{"compound": "AlCo₄Nb", "space_group": "F4̄3m", "system": "uniaxial [001] strain of +1.5%, laterally clamped", "method": "DFT-PBEsol", "remark": "without LO-TO splitting", "ω_max(Γ) [cm⁻¹]": 396}
{"compound": "CsIrSe₂", "space_group": "P6₃/mmc", "method": "DFT (LDA)", "remark": "without LO-TO splitting", "ω_max(Γ) [cm⁻¹]": 223}
{"compound": "Rb2Cd2F4BrCl", "space_group": "I4mm", "system": "at 2 GPa", "method": "DFT-HSE06", "calculated minimum vertical band gap [eV]": 4.371}
{"compound": "ZnIn2SiO6", "space_group": "R-3", "method": "DFT-r2SCAN", "remark": "doubtful", "reciprocal of the direction-averaged inverse hole effective mass [mₑ]": 1.482}
{"compound": "BaIrO₆Si", "space_group": "P312", "system": "uniaxial [112̄0] strain of +2%, laterally clamped", "method": "DFT-r2SCAN", "remark": "without LO-TO splitting", "ω_max(Γ) [cm⁻¹]": 739}
{"compound": "Ag₂HfPd₆Zr₃", "space_group": "I4mm", "method": "SevenNet-0 (machine-learned potential)", "transverse elastic wave velocity in the polycrystal [km/s]": 1.545, "Debye temperature ΘD from the average sound velocity [K]": 199.6}
{"compound": "BiFeLa₃", "space_group": "R3m", "system": "+2% (0001) biaxial strain", "method": "vdW-DF3-opt1", "V/N [A^3/atom]": 29.3}
{"compound": "AuClCs₂", "space_group": "Cmcm", "system": "(001) biaxial strain, ε∥ = +2.4%, ε⊥ = 0", "method": "DD-r2SCANH", "calculated VBM–CBM gap [eV]": 1.79}
{"compound": "HgSnTe₄Zn₂", "space_group": "C2/m", "method": "DFT-r2SCAN", "calculated VBM–CBM gap [eV]": 0.00}
{"compound": "AlF₆Sr", "space_group": "Fm3̄m", "system": "+2.4% (001) biaxial strain", "method": "DFT-PBEsol", "remark": "without LO-TO splitting", "ω_max(Γ) [cm⁻¹]": 590}
{"compound": "Ru₅W", "space_group": "P6̄2m", "method": "DFT (LDA)", "average DOS within approximately ±0.2 eV of the Fermi level [states/eV per atom]": 0.727}
{"compound": "GeHfO₈Sn₂", "space_group": "C2/m", "method": "OFR2", "me* [mₑ]": 0.28}
{"compound": "NdIrSi3", "space_group": "I4mm", "system": "on the lattice of NdCoSi3", "method": "DFT-r2SCAN", "average DOS within approximately ±0.2 eV of the Fermi level [states/eV per atom]": 0.304, "near-EF spin polarization [%]": 13.73, "maximum spin magnetic moment on a single atom [Bohr magnetons]": 3.082}
{"compound": "BaBiISr", "space_group": "R3m", "method": "HISS", "remark": "without LO-TO splitting", "ω_max(Γ) [cm⁻¹]": 121}
{"compound": "KGeO6I", "space_group": "P312", "system": "+2.4% uniaxial strain along [1-100], other dimensions held", "method": "DFT-r2SCAN", "remark": "without LO-TO splitting", "ω_max(Γ) [cm⁻¹]": 709}
{"compound": "VMoPd", "space_group": "P4/nmm", "method": "DFT-r2SCAN", "lowest zone-center optical phonon frequency (negative if imaginary) [cm⁻¹]": 98.56}
{"compound": "CdMgSTe", "space_group": "R3m", "method": "PET-MAD-S 1.6 (machine-learned potential)", "average lattice thermal conductivity at 300 K [W/(m·K)]": 7.479, "300 K lattice thermal conductivity (LTC) transverse to the c axis [W/(m·K)]": 8.277, "c-axis phonon thermal conductivity κph at T = 300 K [W/(m·K)]": 5.882, "average lattice thermal conductivity of the isotopically pure crystal at 300 K [W/(m·K)]": 7.721}
{"compound": "In₃Ni₃Rh₃Sc₂Y", "space_group": "Imm2", "method": "DFT-PBEsol", "calculated VBM–CBM gap [eV]": 0.00}
{"compound": "Zn3Ge3P3Sb2As", "space_group": "Cm", "method": "SG4", "V/N [A^3/atom]": 22.7}
{"compound": "Cd₃HgS₂Se₂", "space_group": "Pmm2", "method": "MACE-MPA-0 (machine-learned potential)", "formation energy from the elements [eV per atom]": -0.52}
{"compound": "Cs₃Hg₂Rb₃Te₃Zn", "space_group": "Imm2", "method": "DFT-r2SCAN", "Zn–neighbour distance averaged over the 8 closest atoms [angstrom]": 3.817}
{"compound": "Cd₂HfO₄", "space_group": "C2/m", "system": "+1.5% (001) biaxial strain", "method": "DFT-PBEsol", "V/N [A^3/atom]": 13.7}
{"compound": "AgAuSiTe₄Zn", "space_group": "I4̄", "method": "DFT-HSE06", "calculated VBM–CBM gap [eV]": 0.63}
{"compound": "HfMg₂O₆Ti", "space_group": "R3", "system": "+1.5% uniaxial strain parallel to [0001]", "method": "r2SCAN-L", "calculated minimum vertical band gap [eV]": 3.770}
{"compound": "Cs₂N₂Te", "space_group": "R3̄m", "method": "AM05", "bulk elastic modulus [GPa]": 12}
{"compound": "lead scandium tantalate", "space_group": "P4/mmm", "method": "DFT-PBEsol", "remark": "without LO-TO splitting", "ω_max(Γ) [cm⁻¹]": 762, "measured": "Pb2ScTaO6 (Fm-3m): highest zone-centre phonon 830 cm⁻¹ (Raman scattering)"}
{"compound": "As₂CdK₂Mg", "space_group": "P4̄m2", "method": "DFT-PBEsol", "remark": "doubtful", "average electronic part of the relative permittivity": 9.980, "average lattice thermal conductivity at 300 K [W/(m·K)]": 2.244, "300 K lattice thermal conductivity (LTC) transverse to the c axis [W/(m·K)]": 2.870, "c-axis phonon thermal conductivity κph at T = 300 K [W/(m·K)]": 0.993, "average lattice thermal conductivity of the isotopically pure crystal at 300 K [W/(m·K)]": 2.265, "mean long-wavelength refractive index": 3.159}
{"compound": "Al₄As₃In₂P₃", "space_group": "P3m1", "method": "DFT-HSE06", "calculated VBM–CBM gap [eV]": 2.06}
{"compound": "InIr₂SiSr₂", "space_group": "P4mm", "method": "DFT-r2SCAN", "calculated VBM–CBM gap [eV]": 0.00}
{"compound": "F₂La₂O₆SeTe", "space_group": "P1", "method": "DFT-PBEsol", "calculated VBM–CBM gap [eV]": 3.84}
{"compound": "AgClCs₂", "space_group": "P4/mmm", "method": "DFT-PBEsol", "elastic stiffness coefficient c13 [GPa]": 8.40, "elastic stiffness coefficient c33 [GPa]": 28.34, "elastic stiffness coefficient c44 [GPa]": 9.18, "Poisson's ratio (Hill)": 0.238, "speed of sound (longitudinal, polycrystalline) [km/s]": 2.361, "transverse elastic wave velocity in the polycrystal [km/s]": 1.383}
{"compound": "tantalum phosphide", "space_group": "I4₁md", "system": "-3.6% uniaxial strain parallel to [001]", "method": "vdW-DF2", "lowest zone-center optical phonon frequency (negative if imaginary) [cm⁻¹]": 127.8}